Calculated properties

ordered SnS0.5Se0.5 (R-3m) | revPBE | calculated E_gap 0.00 eV
NaCuSe (P4/nmm), uniaxial strain ∥ [110]: +1.2% | PET-MAD-S 1.6 (machine-learned potential) | volume 18.7 Å³ per atom; vs experiment: unstrained NaCuSe (P4/nmm): volume = 19.11 Å³/atom (diffraction)
GeSiO4 (I-4), -3% uniaxial strain along [100], other dimensions held | PBE | mean nearest-neighbor separation 1.655 Å | shortest Ge–X distance (X in the first shell) 1.753 Å | maximum first-shell bond length around germanium 1.757 Å
zinc-blende BP (F-43m), +2.4% biaxial strain in the (001) plane | PBE | volume 12.2 Å³ per atom; vs experiment: unstrained BP (F-43m): volume = 11.77 Å³/atom (diffraction)